Compound & Space group & Case & Method & Calculated energy gap [eV] & experiment \\
\hline
L12 PtNi3 & Pm-3m & +1.5% biaxial strain in the (001) plane & HSE06 hybrid DFT & 0.00 & - \\
TiNbMo3 & R3m & - & HSE06 hybrid DFT & 0.00 & - \\
HfS$_{4}$Sn & P2/m & - & HSE12s & 0.86 & - \\
AlB$_{2}$GaIn$_{2}$Sb$_{6}$ & P1 & - & optB88-vdW & 0.00 & - \\
CdZn2SeTe2 & P2 & +2.4% uniaxial strain along [010] & HSE06 hybrid DFT & 0.92 & - \\
Al$_{5}$As$_{6}$BiIn$_{2}$ & R3m & - & HISS & 0.00 & - \\
Mg2Ge & P-62m & - & HSE06 hybrid DFT & 0.00 & Mg2Ge (Fm-3m): band gap 0.54 eV (polycrystal) \\
HfFeGa5 & P4/mmm & - & HSE06 hybrid DFT & 0.00 & - \\
MgTe$_{4}$Zn$_{3}$ & P-42m & lattice parameters set to MnZn$_{3}$Te$_{4}$ values & HSE06 hybrid DFT & 2.31 & unstrained MgTe4Zn3 (alloy, F-43m): band gap 2.4 eV (UV-vis-NIR transmittance) \\
Ag$_{2}$CaIn & Fm-3m & external pressure of 6 GPa & rSCAN & 0.00 & - \\
In4N3Sb & Pmm2 & - & MS-PBEl & 0.00 & - \\
K2RbBiF6 & R3 & +2% biaxial strain in the (11-20) plane & r2SCAN meta-GGA & 5.34 & - \\
S$_{6}$SnZr$_{2}$ & P-3m1 & - & HSE06 hybrid DFT & 1.72 & - \\
C$_{2}$Nb$_{2}$TaW & P3m1 & - & DFT (PBEsol) & 0.00 & - \\
W2N3 & P63/mmc & - & HSE06+D3(BJ) & 0.00 & - \\
Ru2Al7 & P-31m & - & AM05 & 0.00 & - \\